Calculated properties

MnSr<sub>2</sub>SbO<sub>6</sub> in I4/m, no. 87 (temperature: 300) was studied in Boltzmann equation in the hybrid HSE06, where its mean ratio of phonon linewidth to phonon frequency at 300 K from the Boltzmann equation with HSE06 force constants equals 3.33 % and its wave-like tunneling fraction of κ<sub>L</sub> at 300 K from the Boltzmann transport equation with HSE06 equals 11.06 %.

Within r2SCAN, the (013) surface of Nb5GaC2 in Immm (remark: perhaps lowered by a distortion) is found to have a surface energy of 2.11 J m-2.

Within r²SCAN+U, V<sub>2</sub>SiO<sub>4</sub> in Fd-3m, no. 227 is found to have a mean atomic volume of 10.0 Å3/atom.

ordered Ga<sub>0.5</sub>Al<sub>0.5</sub>P in P-4m2, no. 115 was studied in r²SCAN+rVV10, where its net spin moment equals 0.00 μB/atom.

Within r2SCAN, antiperovskite PbCa<sub>3</sub>O is found to have a formation energy per atom of -1.76 eV per atom.

Tb3Mn2Co7 in R-3m was studied in r2SCAN, where its density equals 9.15 g/cm3, its energy relative to competing phases equals 34 meV per atom and its N(E<sub>F</sub>) equals 0.58 per eV per atom.

Within r²SCAN+U, Mn5OF11 in P1 (remark: the magnetic order is undecided) is found to have a maximum local moment m<sub>max</sub> of 4.07 Bohr magnetons, a μ<sub>0M</sub> of 1.13 T and a min(E<sub>non</sub>-FM) − E<sub>FM</sub> of 1 meV per magnetic atom.

Within r²SCAN+rVV10, In<sub>3</sub>HgAu<sub>4</sub> in Pmm2, no. 25 is found to have a Drude plasma frequency for E ∥ a of 6.42 eV, a b-axis plasma frequency of 7.36 eV, a plasma frequency ω<sub>p</sub> along c of 6.43 eV and an ω<sub>p</sub> (maximum over directions) of 7.36 eV.

DyTiSi in P4/nmm was studied in r2SCAN, where its shear modulus G equals 60 GPa and its modulus of elasticity in tension equals 148 GPa.

Bi<sub>2</sub>CaTe<sub>4</sub> in R-3m, no. 166 was studied in HSE06+D3, where its computed energy band gap equals 1.09 eV.

NbPd7 in Cmmm was studied in r2SCAN, where its bulk modulus K equals 195 GPa.

Within r²SCAN+U, Ca2BiVO6 in Cmc21 is found to have a shear modulus G of 32 GPa and a modulus of elasticity in tension of 82 GPa.

Within r2SCAN, PdHf<sub>2</sub> in I4/mcm, no. 140 is found to have a mean atomic volume of 19.5 Å3/atom. As measured, PdHf2 (I4/mmm) has a volume of 19.48 Å³/atom (diffraction).

Within r2SCAN, a Sn<sub>2</sub>Te<sub>3</sub>(001) slab in Pnma, no. 62 is found to have an E<sub>vac</sub> − E<sub>VBM</sub> of 5.07 eV.

SnHgCu<sub>2</sub>Se<sub>2</sub>S<sub>2</sub> in C2, no. 5 was studied in HSE06, where its formation energy per atom equals -0.40 eV per atom.

an orthorhombic gallium ferrite(001) slab was studied in r²SCAN+U (remark: may be polar), where its surface energy equals 1.90 J m-2.

Within HSE06+D3, wurtzite AlAs in P63mc is found to have a formation energy per atom of -0.54 eV per atom. Experiment gives AlAs (zincblende, F-43m) a formation enthalpy of -116.3 kJ/mol (300 K).

Within HSE06, epsilon-lutetium sulfide (temperature: 300) is found to have a κ<sub>L</sub> along the highest-κ<sub>L</sub> direction (BTE, HSE06, 300 K) of 7.31 W/m-K, an isotropic average of κ<sub>l</sub> at 300 K in the absence of isotopic disorder (HSE06 Boltzmann transport calculation) of 6.34 W/m-K, a four-phonon scattering rate normalized to the total rate for heat-carrying phonons at 300 K (BTE at the HSE06 level) of 6.2 %, a HSE06 BTE mean free path Λ<sub>50</sub> at 50% thermal conductivity accumulation at 300 K of 117.1 nm, a lattice thermal conductivity along the a axis at 300 K from the Boltzmann transport equation with HSE06 of 5.84 W/m-K and a b-axis lattice thermal conductivity at 300 K (HSE06, phonon BTE) of 5.84 W/m-K.

Zr4SiC3 in P63/mmc was studied in phonons alone in r²SCAN, at 300 K, where its r2SCAN electron mean free path at 300 K equals 6.8 nm.

Within r²SCAN+U, at 300 K with vibrations, V<sub>2</sub>MgO<sub>5</sub> in Cmcm, no. 63 is found to have an atomic volume at 300 K with phonon contributions (r2SCAN+U) of 12.75 Å3/atom.

Within r²SCAN+rVV10, In<sub>3</sub>Te<sub>2</sub> in R-3m, no. 166 is found to have a majority-minus-minority spin polarisation of the current of 0.00 %, a root mean square Fermi velocity of 8.64 10⁵ m/s, a ħω_p (minimum over directions) of 3.53 eV, a resistivity–mean free path product of 22.5 10⁻¹⁶ Ω m², a minimum ρλ over the transport axes of 19.4 10⁻¹⁶ Ω m² and a (ρλ)_max (worst axis) of 32.8 10⁻¹⁶ Ω m².

Within r²SCAN+rVV10, a Li<sub>5</sub>AsS<sub>4</sub>Br<sub>2</sub>(100) slab in Amm2, no. 38 is found to have a surface energy of 0.33 J m-2.

cyanogen (C<sub>2</sub>N<sub>2</sub>) in Pbca, no. 61 was studied in r²SCAN+rVV10, where its density equals 1.35 g/cm3, its energy relative to competing phases equals 748 meV per atom and its atomization energy per atom equals 5.52 eV per atom.

Within r2SCAN, BaAu3Cd2 in Cmcm is found to have a net spin moment of 0.00 μB/atom.

Pd8Se in I4/mmm was studied in r2SCAN, where its net spin moment equals 0.00 μB/atom.

Rh<sub>6</sub>La<sub>2</sub>B in Fm-3m, no. 225 was studied in r²SCAN with the coupling to phonons, where its Sommerfeld constant from r2SCAN with any spin-orbit coupling correction included equals 22.93 mJ/(mol K²).

Ga<sub>3</sub>NiGd in I4mm, no. 107 was studied in r2SCAN, where its bulk modulus K equals 99 GPa.

YZr in Pbcm was studied in r2SCAN, where its density equals 5.25 g/cm3, its energy relative to competing phases equals 64 meV per atom, its atomization energy per atom equals 4.84 eV per atom and its N(E<sub>F</sub>) equals 0.89 per eV per atom.

AlNaTe<sub>2</sub> in I4/mcm, no. 140 was studied in PBEsol, on the structure from B3LYP, of the electrons alone, at long wavelengths, where its PBEsol refractive index equals 2.649 and its Δn (PBEsol) equals 0.290.

Within HSE06, GaHg<sub>2</sub>CuS<sub>4</sub> in I-42m, no. 121 is found to have a computed energy band gap of 1.11 eV.

HgGeS in Pmmn, no. 59 was studied in r²SCAN+rVV10, where its Drude plasma frequency for E ∥ a equals 1.33 eV, its b-axis plasma frequency equals 1.07 eV, its plasma frequency ω<sub>p</sub> along c equals 0.98 eV and its ω<sub>p</sub> (maximum over directions) equals 1.33 eV.

Within r²SCANh, orthorhombic perovskite calcium titanate is found to have a computed energy band gap of 3.68 eV. In the lab, it shows a band gap of 3.4 eV (single crystal).